First-principles data

When MnFeNi6 (P4/mmm) is calculated with DFT (PBE), the lattice constant a is 3.557 Å, the lattice constant c is 7.111 Å, the density is 8.542 g/cm³, the mean distance to the nearest neighbour is 2.500 Å, the shortest distance from Ni to its first shell of neighbours is 2.494 Å and the longest distance from Ni to its first shell of neighbours is 2.536 Å. When KNaNiF4 (Fmm2) (-2% biaxial strain parallel to (110)) is calculated with DFT (PBE), the calculated band gap is 1.7 eV. When ZB GaAs (under 3 GPa) is calculated with GLLB-SC, the calculated band gap is 1.4 eV. As measured, GaAs (zincblende, F-43m) at ambient pressure has a band gap of 1.42 eV (297 K, earlier measurement quoted from literature). When YAl4BN6 (P3m1) (under 6 GPa) is calculated with DFT (PBE) (remark: doubtful), the mean electron mass is 1.99 m_e.